{"formula": "Li3YN2", "sg": "Ia-3", "xc": "r2SCAN", "volume [Å³/atom]": 11.9}
{"formula": "diboron trioxide (B₂O₃)", "sg": "Imm2", "xc": "r2SCAN", "volume [Å³/atom]": 7.4, "experiment": "B2O3 (P3121): volume = 9.05 Å³/atom (diffraction)"}
{"formula": "TaW", "sg": "Fd-3m", "xc": "r2SCAN", "volume [Å³/atom]": 16.8}
{"formula": "Li₄MgZn₁₂Ga₁₂", "sg": "I-43m", "xc": "r2SCAN", "volume [Å³/atom]": 15.6}
{"formula": "Ag₂InIrO₄", "sg": "P-31m", "xc": "HSE06", "volume [Å³/atom]": 13.9}
{"formula": "BaHfP2", "sg": "R-3m", "xc": "HSE06", "volume [Å³/atom]": 24.5}
{"formula": "LaMnBiO", "sg": "P4/nmm", "xc": "HSE06", "volume [Å³/atom]": 22.8}
{"formula": "InWO4", "sg": "Pmn21", "xc": "r2SCAN", "volume [Å³/atom]": 17.1}
{"formula": "SrPb₂CdO₆", "sg": "R3", "xc": "r2SCAN", "volume [Å³/atom]": 14.9}
{"formula": "IrTe₃", "sg": "Pca2₁", "xc": "r2SCAN+rVV10", "volume [Å³/atom]": 25.2}
{"formula": "Ni₃In₂SbO₈", "sg": "R-3m", "xc": "r2SCAN", "volume [Å³/atom]": 12.0}
{"formula": "Sn₃GeO₆", "sg": "R3", "xc": "r2SCAN", "volume [Å³/atom]": 16.6}
{"formula": "SrCu₂O₂", "sg": "I4₁/amd", "xc": "r2SCAN+U", "volume [Å³/atom]": 14.5}
{"formula": "Ni₂TiTe₂", "sg": "Pmma", "xc": "r2SCAN", "volume [Å³/atom]": 20.5}
{"formula": "RuAs₃", "sg": "Im-3", "xc": "r2SCAN", "volume [Å³/atom]": 19.3}
{"formula": "Tc₇N", "sg": "R-3", "xc": "r2SCAN", "volume [Å³/atom]": 13.2}
{"formula": "YSc₂N", "sg": "P6₃/mmc", "xc": "r2SCAN", "volume [Å³/atom]": 19.9}
{"formula": "La₄InAl₃N₈", "sg": "P3₁21", "xc": "HSE06", "volume [Å³/atom]": 15.2}
{"formula": "Bi₂Ta₃S₆", "sg": "P6₃/mcm", "xc": "r2SCAN", "volume [Å³/atom]": 22.7}
{"formula": "Ti₄GeB₄N", "sg": "P-6m2", "xc": "r2SCAN", "volume [Å³/atom]": 10.2}
{"formula": "Hf₃N₄H", "sg": "P4mm", "xc": "r2SCAN", "volume [Å³/atom]": 11.1}
{"formula": "CaSc₂Hf₃Co₄Bi₄Te₂", "sg": "P3m1", "xc": "r2SCAN", "volume [Å³/atom]": 21.9}
{"formula": "Zn4SiAs4", "sg": "P-43m", "xc": "HSE06", "volume [Å³/atom]": 20.8}
{"formula": "AlB2-type TaB2", "sg": "P6/mmm", "xc": "r2SCAN", "volume [Å³/atom]": 9.1, "experiment": "volume = 8.81 Å³/atom (diffraction)"}
{"formula": "FeInGa₂", "sg": "P2₁/c", "xc": "r2SCAN+rVV10", "volume [Å³/atom]": 17.0}
{"formula": "SrCu₄Sn₂", "sg": "I4/mcm", "xc": "r2SCAN", "volume [Å³/atom]": 18.5}
{"formula": "LiZnTiWO₆", "sg": "R3", "xc": "r2SCAN+rVV10", "volume [Å³/atom]": 10.2}
{"formula": "zirconium titanate (ZrTiO₄)", "sg": "P2₁", "xc": "r2SCAN+rVV10", "volume [Å³/atom]": 10.6}
{"formula": "CaZnSiH", "sg": "P4/nmm", "xc": "r2SCAN", "volume [Å³/atom]": 15.8}
{"formula": "ZnZrTa₂O₈", "sg": "P-1", "xc": "r2SCAN", "volume [Å³/atom]": 10.6}
{"formula": "Ba₃HgTa₂O₉", "sg": "P-3m1", "xc": "r2SCAN", "volume [Å³/atom]": 14.9}
{"formula": "YBO3", "sg": "P212121", "xc": "HSE06+D3", "volume [Å³/atom]": 11.5, "experiment": "YBO3 (Cmcm): volume = 10.89 Å³/atom (diffraction)"}